First-principles data

In the lab, Sr(Ga0.5Ta0.5)O3 (alloy, cubic) shows a static permittivity of 26.9. When tetragonal TaGaSr$_{2}$O$_{6}$ [No. 87] is calculated with DFT (PBE), the static ε$_{r}$ is 30.8. In experiments on unstrained RbBr (NaCl type, Fm-3m), the static permittivity is 4.7. We ran DFT (PBE) on B1 RbBr (+2% biaxial strain in the (001) plane) and found that its static ε$_{r}$ is 6.3. In experiments on ZnS (F-43m), the static permittivity is 8.3 (β). We ran DFT (PBEsol) on zinc-blende ZnS [No. 216] and found that its static ε$_{r}$ is 9.0. When unstrained NaNO3 (R-3c) is measured, the static permittivity is 6.85 (at 166 kHz). We ran DFT (PBE) on nitratine (NaNO$_{3}$) (-1% biaxial strain in the (0001) plane) and found that its static ε$_{r}$ is 5.5. We ran DFT (PBE) on tetragonal TiPbO$_{2}$S [No. 99] (remark: doubtful) and found that its static ε$_{r}$ is 102.5. When tetragonal SnGeSe$_{4}$ [No. 82] is calculated with DFT (PBE), the static ε$_{r}$ is 10.7. As measured, LaOCl (P4/nmm) has a static permittivity of 10.8 (nanostructure, along c). We ran DFT (PBE) on tetragonal LaOCl (+4.5% biaxial strain in the (100) plane, other dimensions held) and found that its static ε$_{r}$ is 29.7. When rhombohedral AlGaO$_{3}$ [No. 160] is calculated with PBE+D3(BJ), the static ε$_{r}$ is 10.8. We ran PBE+D3(BJ) on hexagonal MoSeTe [No. 186] (+0.5% biaxial strain in the (0001) plane) (remark: doubtful) and found that its static ε$_{r}$ is 17.6. When cubic LiNa$_{3}$I$_{4}$ [No. 215] is calculated with PW91, the static ε$_{r}$ is 4.6. When unstrained BP (cubic, F-43m) is measured, the static permittivity is 11 (298 K). When zinc-blende BP [F-43m] (-1.5% uniaxial strain along [111]) is calculated with DFT (PBEsol), the static ε$_{r}$ is 9.5. We ran DFT (PBE) on tetragonal Na$_{4}$Cl$_{3}$Br [No. 139] (-0.75% biaxial strain in the (100) plane) and found that its static ε$_{r}$ is 6.8. When orthorhombic Mg$_{2}$Na$_{4}$SeS$_{3}$ [No. 42] (+4.5% uniaxial strain along [010], other dimensions held) is calculated with DFT (PBEsol), the static ε$_{r}$ is 7.5. Experiment gives unstrained AlAs (F-43m) a static permittivity of 10.06 (300 K, derived from the measured refractive index). We ran DFT (PBE) on AlAs (on the lattice of AlP) and found that its static ε$_{r}$ is 10.6. We ran DFT (PBEsol) on Na2SnO3 [Cmcm] and found that its static ε$_{r}$ is 13.5. Experiment gives unstrained BN (cubic) a static permittivity of 7.1 (polycrystal, 298 K, hot-pressed compact of crystallites, infrared reflectivity oscillator analysis). We ran DFT (PBEsol) on w-BN [No. 186] (+1.5% uniaxial strain along [0001]) and found that its static ε$_{r}$ is 6.9.